Simulation summary

Calculations on MgNaSb (F-43m) with DD-RSH-CAM with spin-orbit coupling yield a calculated band gap of 1.84 eV. With r²SCAN, we obtain for SrHF (P4/nmm) a calculated band gap of 3.70 eV. Calculations on CsF₃ (R-3m) with DD-RSH-CAM with spin-orbit coupling yield a calculated band gap of 6.64 eV. With DD-r2SCANH with spin-orbit coupling, we obtain for CuCsO (Cmcm) a calculated band gap of 3.05 eV. Calculations on SrMgH4 (Cmc21) with HSE06 yield a calculated band gap of 3.64 eV. With r²SCAN, we obtain for Zr4BN3 (Pm-3m) a calculated band gap of 0.00 eV. With r2SCAN+rVV10, we obtain for TlBH₄ (P4/nmm) a calculated band gap of 3.33 eV. Calculations on MoV₂O₈ (Pmn2₁) with r²SCAN yield a calculated band gap of 0.99 eV. With r2SCAN+rVV10, we obtain for Na2SbBr4 (I4/mmm) a calculated band gap of 0.00 eV. Experimentally, CdMo6S8 (R-3) has a band gap of 0 eV (Chevrel, a metal, no gap). With r²SCAN, we obtain for CdMo6S8 (R-3) a calculated band gap of 0.00 eV. With HSE06, we obtain for rhombohedral PbCsF₃ a calculated band gap of 4.77 eV. With r²SCAN, we obtain for NbSeCl (R3m) a calculated band gap of 1.14 eV. With HSE06, we obtain for ordered MnSe₀.₅S₀.₅ (R-3m) a calculated band gap of 2.48 eV. Calculations on K₃TcO₂C₄N₄ (P-1) with r2SCAN+rVV10 yield a calculated band gap of 2.57 eV. With HSE06, we obtain for NaCs₂SbF₆ (R3m) a calculated band gap of 4.39 eV. Calculations on ZrCuSiAs (P4/nmm) with r2SCAN+rVV10 yield a calculated band gap of 0.00 eV. With r²SCAN, we obtain for Zn₂Cu (I4₁/amd) (no spin) a calculated band gap of 0.00 eV. Experimentally, V2O5 (Pmmn) has an optical gap of 2.31 eV (powder, diffuse reflectance). With r²SCAN, we obtain for V₂O₅ (Cmm2) a calculated band gap of 1.98 eV. Calculations on TlI5 (Immm) with r2SCAN+rVV10 yield a calculated band gap of 0.11 eV. With HSE06, we obtain for YSiB3O8 (P212121) a calculated band gap of 7.36 eV. Calculations on RbHTeO₃ (P1) with r²SCAN yield a calculated band gap of 3.79 eV. Calculations on BiAgCs₂ (Cmcm) with G0W0 with spin-orbit coupling yield a calculated band gap of 1.57 eV. As measured, In0.5Al0.5N (alloy, wurtzite, P63mc) has an optical gap of 2.56 eV (film, sputtered on sapphire, degenerate n-type 10^20-10^21 cm-3, Burstein-Moss shifted). With HSE06, we obtain for ordered In₀.₅Al₀.₅N (I-42d) a calculated band gap of 2.58 eV. Calculations on Zr3GeO8 (I-42m) with HSE06 yield a calculated band gap of 5.72 eV.